DFT results

Q: What does PBE+D3(BJ) give for wurtzite CuCl (P63mc) (remark: without LO-TO splitting)?
A: The highest zone-center phonon frequency is 271 cm-1.
Experimentally, CuCl (F-43m) has a highest zone-centre phonon of 173 cm⁻¹ (single crystal, 80 K, Raman).

Q: What does SCAN give for LiF2H (R-3m) (+1% (0001) biaxial strain)?
A: The energy relative to the unstrained cell is 0.048 meV/atom and the mean in-plane stress, positive in tension is 0.922 GPa.

Q: What does DFT (PBEsol) give for Ca2Mg2OF6 (Pmmn) (+1% biaxial strain in the (001) plane)?
A: The mean electron effective mass is 0.50 m_e.

Q: What does PBE+U give for Li5Cu2Ni5O12 (C2)?
A: The largest spin moment on one atom is 1.740 μB.

Task: estimate the DFT (PBEsol) result for simple cubic elemental bismuth.
Answer: volume 33.3 Å³/atom
In the lab, Bi (R-3m) shows a volume of 35.07 Å³/atom (78 K, diffraction).

Q: What does GFN1-xTB (tight binding) give for ordered Sn0.1Ge0.9 (Imm2) (at p = 2 GPa)?
A: The volume is 24.3 Å³/atom.

Q: What does DFT (PBEsol) give for Na3AgH4O4 (Cm)?
A: The volume is 10.4 Å³/atom.

Task: estimate the WC result for LaPb2TaO6 (P4/mmm).
Answer: formation energy -2.12 eV/atom